With DFT-PBEsol, we obtain for LiNbO3-type MgTiO<sub>3</sub> (R3c) a volume of 10.2 Å³ per atom. As measured, MgTiO3 (R-3) has a volume of 10.25 Å³/atom (diffraction).